Simulation summary

When Cd3HgSeTe3 (space group R3m) is calculated with DFT (PBEsol) (remark: without LO-TO splitting), the highest zone-center phonon is 166 cm⁻¹. We ran DFT-LDA on Ag6Si (space group C2/m) and found that its calculated band gap is 0.00 eV. We ran vdW-DF3-opt2 on In2Al5P3As4 (space group R3m) and found that its hole mass (harmonic mean over directions) is 0.293 m_e. When Sc2ZrO (space group Cmmm) is calculated with SevenNet-0 (machine-learned potential) (remark: doubtful: it relaxed to a cell whose proportions differ from the given one's by over 8%), the volume is 17.9 Å³ per atom. When Mn2CoGa (space group F-43m) (+1.2% biaxial strain in the (001) plane) is calculated with DFT (PBEsol) (remark: doubtful), the lowest optical phonon at the zone centre (negative if imaginary) is 215.7 cm⁻¹. When HfVGa (space group P4/nmm) is calculated with r2SCAN meta-GGA, the density of states within about 0.4 eV of the Fermi level is 0.779 states/eV per atom. We ran TM on Ti2MoCu (space group P4/mmm) and found that its volume is 15.0 Å³ per atom. We ran rVV10 on ZrTe2 (space group R-3m) (-1% biaxial strain in the (0001) plane) and found that its volume is 32.0 Å³ per atom. When SnPt2Se6 (space group C2/m) is calculated with r2SCAN+rVV10, the hole mass (harmonic mean over directions) is 0.490 m_e, the shear modulus (Hill average) is 24.15 GPa, the Young's modulus (Hill average) is 60.73 GPa and the Poisson's ratio (Hill average) is 0.257. We ran PBEsol+SOC on Gd2Rh6BC (space group Fm-3m) and found that its magnetic moment is 1.38 μB per atom. We ran r2SCAN meta-GGA on Na2ScSbTe4 (space group P2/m) and found that its calculated band gap is 1.23 eV. Experiment gives VIr (P4/mmm) a volume of 13.79 Å³/atom (diffraction). We ran HSEsol on L10 VIr and found that its volume is 13.2 Å³ per atom. We ran DFT-LDA on BeGeN2 (space group I-42d) (remark: doubtful) and found that its electron effective mass is 0.37 electron masses. When LiTaIrAl (space group F-43m) (+3% equibiaxial strain in (001)) is calculated with r2SCAN meta-GGA, the volume is 14.8 Å³ per atom. When MnCo3 (space group R-3m) is calculated with SevenNet-l3i5 (machine-learned potential), the formation energy is 0.10 eV per atom. Experiment gives MnCo2Ge (Heusler, Fm-3m) at ambient pressure a saturation moment per atom of 1.23 μB. We ran DFT (PBEsol) on MnCo2Ge (space group Fm-3m) (at a pressure of 10 GPa) and found that its magnetic moment is 1.25 μB per atom. We ran r2SCAN+D3(BJ) on trigonal elemental selenium (-1% equibiaxial strain in (10-10)) and found that its energy relative to the unstrained cell is 0.803 meV/atom and its mean in-plane stress, positive in tension is -0.468 GPa. We ran DFT-LDA on NbPd2 (space group Immm) (under biaxial strain of -3% in the (100) plane, other dimensions fixed) and found that its density of states within about 0.2 eV of the Fermi level is 0.592 states/eV per atom and its mean Fermi velocity is 5.419 10⁵ m/s. When In3Ga2As4Sb (space group R3m) (+2% equibiaxial strain in (0001)) is calculated with rVV10, the volume is 30.0 Å³ per atom. When MnPd5 (space group P-62m) (applied [1-100]–[11-20] shear of +6.75%) is calculated with LDA (VWN) (remark: not the ground state), the magnetic moment is 0.78 μB per atom. We ran PET-OMat-S (machine-learned potential) on CaGe2O5 (space group P-1) (-2% equibiaxial strain in (100)) and found that its lowest optical phonon at the zone centre (negative if imaginary) is 92.34 cm⁻¹. When MgNdPtGe2 (space group I-4m2) is calculated with HSE06 hybrid DFT, the magnetic moment is 0.61 μB per atom. We ran r2SCAN meta-GGA on PtCuAl2 (space group I-4m2) and found that its formation energy is -0.65 eV per atom. We ran DFT (PBEsol) on KMg2BO3Cl2 (space group R32) and found that its electron effective mass is 0.51 electron masses.